Calculated properties

At the DFT-r2SCAN level, VCoB2 in Pnma shows a mean atomic volume of 8.5 Å³/atom.
According to HSE06, on the structure from r²SCAN, of the electrons alone, at long wavelengths, LiBi(CO3)2 in R-3 has a HSE06 birefringence of 0.322 and an index of refraction calculated with HSE06 of 1.869.
At the DFT-PBEsol level, ScNiAl2 in Cmcm, no. 63 shows a resistivity of a square wire of width 8 nm at 300 K of 22.5 micro-ohm cm.
At the DFT-r2SCAN level, La5Ga3 in I4/mcm shows a mean atomic volume of 29.9 Å³/atom. When La5Ga3 (P4/ncc) is measured, the volume is 30.02 Å³/atom (diffraction).
At the r²SCAN+rVV10, averaged at 300 K level, NaSH in R3m shows a direction-averaged hole mass of 1.33 m_e.
According to DFT-HSE06, AgMgF5 in C2/c has a calculated minimum direct band gap of 2.47 eV.
According to r²SCAN+rVV10, Lu2Ir2Si in Immm, no. 71 has a spin polarization of the current (negative for minority spin) of 0.0 %, a root mean square Fermi velocity of 5.33 10⁵ m/s, a min. plasma freq. over all directions of 3.20 eV, a resistivity scaling figure of merit ρ_0 × λ of 12.3 10⁻¹⁶ Ω m², a ρ_0λ along the optimal transport axis of 6.8 10⁻¹⁶ Ω m² and a resistivity times electron mean free path along the axis where the product is largest of 25.1 10⁻¹⁶ Ω m².
At the DFT-r2SCAN level, ZrO(SO4) (zirconyl sulfate) in Cmc2_1, no. 36 shows a high-frequency dielectric constant of 2.82.
According to DFT-r2SCAN, Na3Ga3S4 in C2/m, no. 12 has a calculated band-gap energy of 1.54 eV.
At the HSE06 with spin-orbit coupling level, Hg2TiTe4 in I-4, no. 82 shows an E_g,dir − E_g (HSE06+SOC) of 0.60 eV and a decrease in the HSE06 bandgap on including SOC of 0.09 eV.
According to r²SCAN, from the Fermi surface, La3NiN in Pnma, no. 62 has an average unscreened plasma frequency of 2.11 eV.
At the r²SCAN+rVV10, for the best-conducting or the mean polarisation level, Ti2NbB4Cl2 in P-3m1, no. 164 shows an E_pl of the lowest plasmon mode (best-conducting or average polarization) of 8.53 eV.
According to DFT-r2SCAN, KNaAu in Pnma, no. 62 has a smallest principal value of ħω_p of 2.68 eV, a flat-surface solar absorptance of 47 %, a −ε′/ε″ (633 nm) of 1.01, a 633 nm reflectivity of 58 % and a T_vis (daylight, 10 nm thick film) of 74 %.
According to an independent-particle absorption spectrum (r²SCAN, shifted to HSE06's gap), Sb4O5Br2 in P2_1/c, no. 14 has a birefringence at 589 nm of 0.136, a refractive index n (λ = 589 nm) of 2.31 and a calculated absorption onset relative to the band gap of 0.52 eV.
At the DFT-r2SCAN level, NaNiAl2 in Cmcm, no. 63 (spin-unpolarized) shows a mean atomic volume of 19.1 Å³/atom.
At the DFT-r2SCAN level, Mn8Be3B6 in Cmmm, no. 65 shows a magnetization M of 1.12 μB per atom.